DFT results

Formula, Space group, System, Theory, Remark, Theoretical VBM–CBM gap [eV], lab value
TeO2, -, "slab cut parallel to the (001) plane, thickness ≈ 9 Å, Si substituted for the outermost Te", HSE06@PBE, -, 4.93, -
trigonal ordered CrMo0.75W0.25N2, P-3m1, -, PBEsol, doubtful, 0.00, -
CaCd2P2, P-3m1, -, PBE+D3, -, 0.98, "band gap = 1.58 eV (powder, photoluminescence)"
alpha-quartz GeO2, P3221, "(0001) surface, 5.7 Å film", optB88-vdW, -, 2.01, "bulk GeO2 (hexagonal, quartz type, P3121): band gap = 6.6 eV"
rhombohedral InBP2, R3m, "(11-20) slab, 7.3 Å slab", r2SCAN, -, 0.75, -
hexagonal InS, P6_3/mmc, "2D sheet, 4 layers thick", LDA, -, 0.91, "bulk InS (orthorhombic, Pnnm): band gap = 1.9 eV"
tetragonal Ni2KSe2, I4/mmm, "(100) slab, 3.9 Å slab", WC, -, 0.00, "bulk Ni2KSe2 (I4/mmm): band gap = 0 eV (metallic, no gap)"
tetragonal ordered HfGe0.5Si0.5O4, I-4, -, HSE06@PBE, -, 6.37, -
alpha-GeSe, Pnma, "sheet, 2 layers", r2SCAN, -, 1.18, "GeSe (Pnma): band gap = 1.26 eV (nanostructure, 4 layers, diffuse reflectance)"
chalcopyrite GaLiTe2, I-42d, -, HSE06, -, 2.52, band gap = 2.31 eV (chalcopyrite)
Hg, -, "slab cut parallel to the (001) plane, thickness ≈ 8 Å, Zn substituted for the outermost Hg", PBE, -, 0.00, -
triclinic W2CuLi2O8, P-1, -, PBE0, -, 4.22, -
Ba6HfTiO10, I-42m, -, PBE, -, 2.80, -
diamond (C), -, "(111) slab, H-terminated 18.6 Å slab", PBE, -, 2.59, "C (diamond, Fd-3m): band gap = 5.47 eV (undoped)"
Te-I, -, "(0001) slab, 13.9 Å slab", PBE, -, 0.00, bulk Te (P3121): band gap = 0.33 eV
chalcopyrite TlCuSe2, -, "(110) slab, 8.3 Å slab", HSE06, -, 0.76, -